Ge11C (Cm) by SevenNet-0 (machine-learned potential) => bulk modulus 52 GPa
Sr2MnFeO6 (P4/mmm) by PET-OMat-S (machine-learned potential) => stiffness matrix element C44 89.84 GPa, Poisson's ratio (Hill) 0.218, longitudinal sound velocity vl (polycrystalline) 6.658 km s⁻¹, transverse acoustic velocity vT in polycrystalline form 3.996 km s⁻¹, elastic Debye temperature θD 577.9 K
B1 strontium sulfide by HSE06@PBE => theoretical energy band gap 3.48 eV [observed: band gap = 4.32 eV (an indirect gap, at an unstated temperature)]
Ge2SSe (Pmn21), +2.4% biaxial strain in the (010) plane by LDA (remark: doubtful) => harmonic mean of the directional hole effective masses 1.247 m₀
Mg2CdZnO4 (P3m1), at 6 GPa by LDA => lowest optical phonon frequency at Γ (imaginary shown as negative) 48.42 cm^-1
GaAlBAs3 (Cm) by rev-vdW-DF2 => atomic volume 20.6 A^3/atom
ordered Hf0.8Ti0.2N (R-3m) by TPSS => near-Fermi-level density of states (DOS, window half-width ≈ 0.2 eV) 0.323 states/eV per atom
Co2PtNi (C2/m), +3.6% biaxial strain in the (001) plane by PBE => theoretical energy band gap 0.00 eV
Cd2Mg2S3Se (Pmm2) by LDA => theoretical energy band gap 1.59 eV
CdSn5O6 (Cmm2) by LDA => theoretical energy band gap 0.00 eV
In3Cu5O4 (P2) by r2SCAN => ΔEf -0.52 eV per atom
GaB3N3P (P3m1) by r²SCAN+D3(BJ) (remark: doubtful) => CBM effective mass 0.43 m₀
BN (Fmm2), -2.4% biaxial strain in the (010) plane by rev-vdW-DF2 => lowest optical phonon frequency at Γ (imaginary shown as negative) 727.5 cm^-1
Ta5NbN6 (R3), at 9 GPa by PBEsol => relative volume change -3.344 %
Zn2PBr (R3m), +2% biaxial strain in the (0001) plane by rev-vdW-DF2 => atomic volume 24.8 A^3/atom
PdCoNi6 (P4/mmm) by PBEsol => ρ_calc 9.801 g/cc, avg. NN distance rNN 2.449 Å, a-axis lattice constant 3.533 Å, c-axis lattice parameter 7.023 Å, ⟨d⟩ from the Pd site to its 12 NNs 2.533 Å
ordered Na0.5Li1.5Se (Cmme) by PET-OMat-S (machine-learned potential) => atomic volume 29.1 A^3/atom
Ti2SiGe3 (C222), -1% biaxial strain in the (001) plane by PBEsol => atomic volume 14.8 A^3/atom
SnPb3Se2Te2 (Pm) by r²SCAN+rVV10 => theoretical energy band gap 0.46 eV
antimony telluride (R-3m), +3% biaxial strain in the (0001) plane by r²SCAN+rVV10 (remark: without LO-TO splitting) => maximum zone-center phonon frequency (no LO-TO splitting) 161 cm^-1 [observed: unstrained Sb2Te3 (rhombohedral, R-3m): highest zone-centre phonon = 165 cm⁻¹ (Raman spectroscopy)]
Sr2ZrRuO6 (P4/mmm) by PBE (remark: not the ground state) => near-Fermi-level density of states (DOS, window half-width ≈ 0.2 eV) 0.370 states/eV per atom, near-EF spin polarization 2.53 %, maximum spin magnetic moment on a single atom 0.997 Bohr magnetons
ScGe2SbTe5 (P3m1), -2% biaxial strain in the (0001) plane by rev-vdW-DF2 => strain-induced change in total energy 6.313 meV/atom, direction-averaged in-plane stress σip (positive for tension) -1.750 GPa
hafnium monosilicide (P63/mmc), at 1.5 GPa by PET-OMat-S (machine-learned potential) => atomic volume 19.8 A^3/atom [observed: HfSi (Pnma) at ambient pressure: volume = 16.97 Å³/atom (diffraction)]
MgGa2As2 (Cmmm) by PBE (remark: doubtful) => near-Fermi-level density of states (DOS, window half-width ≈ 0.2 eV) 0.362 states/eV per atom
Ti2NbVN4 (C2/m) by GFN1-xTB (tight binding) => polycrystalline shear modulus in the Voigt-Reuss-Hill approximation 115.7 GPa, isotropic Young's modulus in the Voigt–Reuss–Hill (VRH) scheme 298.9 GPa, Poisson's ratio (Hill) 0.292, longitudinal sound velocity vl (polycrystalline) 7.260 km s⁻¹, transverse acoustic velocity vT in polycrystalline form 3.934 km s⁻¹, elastic Debye temperature θD 647.9 K
La2NiSiO6 (P4/mmm), at 9 GPa by PBEsol (remark: not the ground state) => relative volume change -3.969 %
PtCo3SnS2 (R-3m) by PBEsol => magnetization M 0.38 Bohr magnetons per atom
Ca2V2O5 (Pbam), +1.2% uniaxial strain along [100] by PBE (remark: not the ground state) => magnetization M 0.40 Bohr magnetons per atom
Na2MgCd (P63/mmc), +4.5% uniaxial strain along [1-100] by LDA => a-axis lattice constant 5.134 Å, c-axis lattice parameter 9.469 Å, ρ_calc 2.915 g/cc, avg. NN distance rNN 3.005 Å, shortest bond length from Cd to its first coordination sphere 2.887 Å, longest Cd–X distance (X = first-shell neighbor) 3.499 Å
AlBNP (P-6m2) by PBE+D3(BJ) => lowest optical phonon frequency at Γ (imaginary shown as negative) 52.37 cm^-1
niobium diselenide, 2D slab, +1.2% biaxial strain in its plane by PET-MAD-S 1.6 (machine-learned potential) => lowest optical phonon frequency at Γ (imaginary shown as negative) 106.9 cm^-1
cadmium metasilicate (C2/m) by r2SCAN (remark: doubtful) => harmonic mean of the directional hole effective masses 1.336 m₀